Calculated properties

Formula; Space group; Case; Theory; Remark; Result; observed
orthorhombic AuPdRhZr; #47; +1.6% uniaxial strain along [010]; DFT (r2SCAN); without LO-TO splitting; highest phonon wavenumber at q = 0 (without LO–TO splitting) 193 cm⁻¹; -
orthorhombic RbK3I4; #65; -; DFT (r2SCAN); -; static εr 5; -
tetragonal SnHgCu2Te4; #121; -; DFT (r2SCAN); -; mean atomic volume 30 Å³/atom; -
WMoPt4; P4/mmm; +1.6% uniaxial strain along [001]; DFT (r2SCAN); -; lowest zone-centre optic mode frequency (negative when imaginary) 39.48 cm⁻¹; -
tetragonal PtCu; #123; -; DFT-PBEsol; -; mean atomic volume 13 Å³/atom; -
tetragonal In2Te5 (diindium pentatelluride); #87; -; hybrid DFT (HSE06); -; theoretical smallest valence-to-conduction band gap at the same k-point 1.755 eV; -
tetragonal PtMo2Nb; #123; -; AM05; -; "electronic DOS in a window of about ±0.2 eV centered on the Fermi energy 1.020 states/eV per atom; avg. Fermi velocity vF 4.951 10⁵ m/s"; -
tetragonal Sn2AgMgSr; #119; +1.5% uniaxial strain along [001]; SevenNet-l3i5 (machine-learned potential); without LO-TO splitting; highest phonon wavenumber at q = 0 (without LO–TO splitting) 202 cm⁻¹; -
CsKRb2Mg4P4; I4mm; -1% biaxial strain in the (100) plane; DFT (LDA); -; mean atomic volume 25 Å³/atom; -
rhombohedral elemental sulfur; -; at 1 GPa; r2SCAN+D3(BJ); without LO-TO splitting; highest phonon wavenumber at q = 0 (without LO–TO splitting) 472 cm⁻¹; S (R-3) at ambient pressure: highest zone-centre phonon = 471 cm⁻¹ (183 K, Raman)
orthorhombic Pt4VMnTa2; #65; -; hybrid DFT (HSE06); -; "electronic DOS in a window of about ±0.2 eV centered on the Fermi energy 0.446 states/eV per atom; spin polarization near the Fermi level -41.63 %; largest single-site spin moment (m_max) 4.011 μ_B"; -
hexagonal CrHf2N; #194; -; MACE-MPA-0 (machine-learned potential); not the ground state; "elastic modulus C44 34.90 GPa; ν_VRH 0.309; longitudinal sound speed in the polycrystalline material 4.179 km/s; polycrystalline shear wave velocity 2.196 km/s; ΘD (elastic) 295.8 K"; -
Pt2Si; I4/mmm; -2.4% biaxial strain in the (100) plane; DFT-PBEsol; -; mean atomic volume 15 Å³/atom; unstrained Pt2Si (I4/mmm): volume = 15.49 Å³/atom (diffraction)
orthorhombic W7Cr2V3; #71; +1.2% biaxial strain in the (100) plane; DFT-PBEsol; -; "electronic DOS in a window of about ±0.4 eV centered on the Fermi energy 0.525 states/eV per atom; strain energy Es 5.708 meV per atom; average in-plane normal stress (+ tensile, − compressive) 5.228 GPa"; -
elemental silicon-III; -; +1% biaxial strain in the (111) plane; PET-MAD-S 1.6 (machine-learned potential); -; "strain energy Es 2.290 meV per atom; average in-plane normal stress (+ tensile, − compressive) 1.918 GPa"; -
orthorhombic HgSr2As2; #36; -; PET-MAD-S 1.6 (machine-learned potential); -; ΘD (elastic) 210.6 K; -